Q: What does GGA-PBEsol give for Nb3W2 [C2/m, #12]?
A: The volume is 16.6 Å³ per atom.

Task: estimate the MS1 result for Na2FeC5N6H4O3 [Pnnm, #58].
Answer: volume 13.8 Å³ per atom
When Na2FeC5N6H4O3 (Pnnm) is measured, the volume is 13.47 Å³/atom (100 K, diffraction).

Q: What does r²SCAN give for In3GaNAs3 [R3m, #160] (at 4 GPa)?
A: The volume is 22.8 Å³ per atom.

Task: estimate the HSE result for SrAg2Se2 [C2/c, #15].
Answer: volume 26.3 Å³ per atom

Task: estimate the SevenNet-0 (machine-learned potential) result for Ga2Al6N4Sb3As [Cm, #8] (remark: doubtful: it relaxed to a cell whose proportions differ from the given one's by over 8%).
Answer: volume 17.9 Å³ per atom

Task: estimate the r²SCAN result for AlCrRh4Ga2 [P4/mmm, #123].
Answer: volume 13.5 Å³ per atom

Q: What does BLYP give for AgAl2S4 [P-42m, #111] (+1.5% biaxial strain in the (001) plane)?
A: The volume is 24.3 Å³ per atom.

Q: What does PET-OMAD-S (machine-learned potential) give for Zn2Bi2O7 [C2/m, #12]?
A: The volume is 14.6 Å³ per atom.

Task: estimate the GGA-PBEsol result for WV4C5 [P3m1].
Answer: volume 10.2 Å³ per atom

Q: What does GGA-PBEsol give for V3SnO8 [P2]?
A: The volume is 10.2 Å³ per atom.

Task: estimate the r2SCAN+rVV10 result for γ-germanium telluride.
Answer: volume 26.9 Å³ per atom
Experiment gives GeTe (Fm-3m) a volume of 27.16 Å³/atom (diffraction).

Task: estimate the GGA-PBEsol result for TaCu3 [Fm-3m, #225].
Answer: volume 12.9 Å³ per atom

Task: estimate the r²SCAN result for Zr3TiO8 [P-43m].
Answer: volume 10.9 Å³ per atom

Q: What does LDA give for C4F6 [R-3m, #166] (at 4.5 GPa)?
A: The volume is 10.2 Å³ per atom.

Q: What does WC give for SrSnO3 (strontium stannate) [Imma, #74] (at 2.5 GPa)?
A: The volume is 13.3 Å³ per atom.
Experiment gives SrSnO3 (Pnma) at ambient pressure a volume of 13.13 Å³/atom (diffraction).

Q: What does rev-vdW-DF2 give for monoclinic Ba2BiTaO6 (+2% uniaxial strain along [100])?
A: The volume is 16.3 Å³ per atom.